- Cs2CuAuI6 [I4/mmm], neutral I vacancy (6-fold site), 30-atom cell: r²SCAN calculated width of the largest electronic gap close to EF 1.490 eV, calculated ε(lowest unoccupied) − ε(highest occupied) 0.391 eV
- KBa2BiO5 [Immm], nitrogen on the oxygen site (NO) (next to 1 Bi), 1 of 20 replaced: DD-RSH-CAM calculated width of the largest electronic gap close to EF 3.841 eV, calculated ε(lowest unoccupied) − ε(highest occupied) 3.841 eV, total spin moment ms of the cell 1 μ_B, maximum site-projected spin moment 0.832 μ_B
- HfSnS2Se2 [C2]: HSE06 calculated width of the largest electronic gap close to EF 0.722 eV, calculated ε(lowest unoccupied) − ε(highest occupied) 0.722 eV
- cubic antiperovskite Ca3GeO, selenium on the oxygen site (SeO), 1 of 8 replaced: HSE06 calculated width of the largest electronic gap close to EF 0.626 eV, calculated ε(lowest unoccupied) − ε(highest occupied) 0.626 eV [measured: undoped Ca3GeO (Imma): band gap 0.8 eV (powder, diffuse reflectance)]
- Li2MgGeS4 [I-4], gallium on the germanium site (GaGe), 1 of 5 replaced: PBEsol calculated width of the largest electronic gap close to EF 2.771 eV, calculated ε(lowest unoccupied) − ε(highest occupied) 0.000 eV
- In3Ga5P2As6 [C2], neutral Ga-on-In antisite (next to 3 As and 1 P), 32-atom cell: HSE06 calculated width of the largest electronic gap close to EF 0.872 eV, calculated ε(lowest unoccupied) − ε(highest occupied) 0.872 eV
- InSnI3 [R-3]: DD-r2SCANH calculated width of the largest electronic gap close to EF 2.319 eV, calculated ε(lowest unoccupied) − ε(highest occupied) 2.319 eV
- PbCdSn2Se4 [P2/m], neutral cadmium-on-tin antisite defect (CdSn) (site 2 of 2), supercell size: 32 atoms: HSE06 calculated width of the largest electronic gap close to EF 0.440 eV, calculated ε(lowest unoccupied) − ε(highest occupied) 0.440 eV
- Cd7HgS6Te2 [P3m1], neutral sulfur vacancy (VS) (site 6 of 6), supercell size: 48 atoms: HSE06 calculated width of the largest electronic gap close to EF 0.836 eV, calculated ε(lowest unoccupied) − ε(highest occupied) 0.836 eV
- Hg3ZnTe4 [I-42m]: r2SCAN50 calculated width of the largest electronic gap close to EF 2.430 eV, calculated ε(lowest unoccupied) − ε(highest occupied) 2.430 eV
- AuGaSe2 [P42/m]: HSE06 calculated width of the largest electronic gap close to EF 3.375 eV, calculated ε(lowest unoccupied) − ε(highest occupied) 3.375 eV
- In5Al3As8 [Pm], neutral In vacancy (site 5 of 5), 32-atom cell: PBEsol calculated width of the largest electronic gap close to EF 0.256 eV, calculated ε(lowest unoccupied) − ε(highest occupied) 0.000 eV
- delafossite YCuO2 [R-3m]: MS1 calculated width of the largest electronic gap close to EF 2.813 eV, calculated ε(lowest unoccupied) − ε(highest occupied) 2.813 eV [measured: YCuO2 (phase not stated): optical gap 3.5 eV]
- Lu2GeSiO7 [Cm]: PBEsol+D3(BJ) calculated width of the largest electronic gap close to EF 4.215 eV, calculated ε(lowest unoccupied) − ε(highest occupied) 4.215 eV
- K2NaCoN6O12 [Fm-3], neutral Na-on-K antisite, 44-atom cell: HSE06 calculated width of the largest electronic gap close to EF 4.416 eV, calculated ε(lowest unoccupied) − ε(highest occupied) 4.416 eV
- stannite CZGS [I-42m]: PBE0-1/3 calculated width of the largest electronic gap close to EF 3.150 eV, calculated ε(lowest unoccupied) − ε(highest occupied) 3.150 eV [measured: band gap 2.25 eV (stannite, 300 K, direct)]